* Ge₃Si₂Sn [F222]: DFT (PBE) average volume per atom 24.3 Å3/atom
* ordered Mg₀.₅Cd₀.₅SnO₃ [R3]: PBE+D3(BJ) (remark: doubtful: it includes the strain energy of another functional's geometry) ΔE_f -1.68 eV per atom
* Al₁₀InMg [C2/m]: DFT (PBE) electronic DOS in a window of about ±0.4 eV centered on the Fermi energy 0.388 states/eV per atom, mixing energy relative to InAl₅ and MgAl₅ in the C2/m structure -5.113 meV per atom
* zinc metasilicate [C2/m], (100) facet, 11.8 Å thick film: AM05 VBM depth below vacuum 6.23 eV
* rutile-type zirconium dioxide [P4₂/mnm], (100) facet, 9.8 Å thick film: DFT (PBE) calculated min. direct gap 3.907 eV [measured: bulk ZrO2 (monoclinic, P21/c): smallest direct gap = 5.3 eV (electron energy loss spectroscopy)]
* PtSe₃TeZr [P3m1], neutral Se(Pt), 24-site supercell: PBE+D3(BJ) (remark: doubtful: the average over energy may be far from the value at the Fermi level itself, and can even change the other way) electronic DOS in a window of about ±0.4 eV centered on the Fermi energy 0.282 states/eV per atom
* ordered W₀.₅Mo₀.₅N [P3m1], S(N) (site 3 of 4), site fraction 1/16: DFT (r2SCAN) electronic DOS in a window of about ±0.4 eV centered on the Fermi energy 0.388 states/eV per atom
* Ba₄FeNiO₈ [Pc], neutral V(O) (site 8 of 8), 28-site supercell: HSE03 total magnetization of the cell 12 μB, maximum spin magnetic moment on a single atom 2.994 μB
* 1T-titanium(IV) sulfide [P3̄m1], vanadium-on-Ti substitution, (0001)-oriented, in-plane biaxial strain of +1%, 1 of 9 sites doped: PBE0 calculated largest energy gap near the Fermi level 0.612 eV, calculated energy gap between occupied and unoccupied states 0.000 eV, total magnetization of the cell 1 μB, maximum spin magnetic moment on a single atom 1.335 μB [measured: undoped TiS2 (P-3m1): band gap = 0.2 eV (approximate, degenerate semiconductor)]
* yttrium niobate [P2/c], Ti(Y), site fraction 1/4: DFT (r2SCAN) (remark: doubtful: differences from other cells or methods may come from unequal k-meshes, smearings or other settings) maximum spin magnetic moment on a single atom 0.684 μB
* ScAlN2 [Pmmn]: PET-OMat-S+D3(BJ) (machine-learned potential) bulk modulus B 232 GPa
* Na4BrCl3 [Pm-3m]: DFT (PBE) low-frequency dielectric constant 7.2
* PtTe [R3̄m], (101̄1) facet, 10.1 Å thick film: SevenNet-l3i5 (machine-learned potential) surface energy 0.71 J/m²
* rock-salt titanium mononitride, neutral Nᵢ, 32-atom simulation cell, Ti-rich chemical potentials: DFT (PBEsol) E_f 8.63 eV
* ordered SrZr₀.₅Ti₀.₅O₃ [P4mm]: DFT (PBE) average volume per atom 13.5 Å3/atom
* zinc-blende AlAs [F-43m]: PET-MAD-S 1.6+D3(BJ) (machine-learned potential) longitudinal wave speed c_L in a polycrystal 5.742 km s⁻¹, transverse elastic wave velocity in the polycrystal 3.269 km s⁻¹, Debye characteristic temperature from elastic data 382.7 K [measured: longitudinal speed of sound = 5.7 km/s (approximate, derived from GaAs/AlAs superlattice line frequencies with elastic model, along growth axis, Raman folded acoustic phonons), Debye temperature = 416 K (single crystal)]
* AlB2N3 [Cmc21], neutral Al vacancy, 48-atom cell: DFT (LDA) total magnetization of the cell 0.985 μB, maximum spin magnetic moment on a single atom 0.326 μB
* MoSe₄Ta [P6̄m2]: rev-vdW-DF2 electronic DOS in a window of about ±0.4 eV centered on the Fermi energy 0.369 states/eV per atom
* ordered Ge₀.₂₅Si₀.₇₅ [Pmn2₁], (100) facet, 7.8 Å film with H-terminated surfaces: DFT (PBE) VBM depth below vacuum 4.70 eV
* ordered CoSi₀.₅Ge₀.₅ [P4/mmm]: DFT (PBE) net magnetization 0.32 μB/atom
* ordered CdTe₀.₇₅Se₀.₂₅ [P4̄3m]: DFT (PBE) maximum phonon frequency at Γ (simulation cell) 151.8 cm^-1, mixing energy relative to CdSe and CdTe in the F4̄3m structure 10.05 meV per atom
* ordered In₀.₇₅Ga₀.₂₅N [Cm], (010) facet, 3.5 Å thick film: PBEsol+D3(BJ) electron affinity (EA) 4.06 eV
* CaSb₂Zn₂, slab model of the (101̄1) surface, around 14 angstroms thick, outermost zinc swapped out for tin: DFT (PBE) electron affinity (EA) 3.31 eV
* L10 FeNi [P4/mmm], (110) facet, 10.7 Å thick film: DFT (PBE) surface energy 2.39 J/m²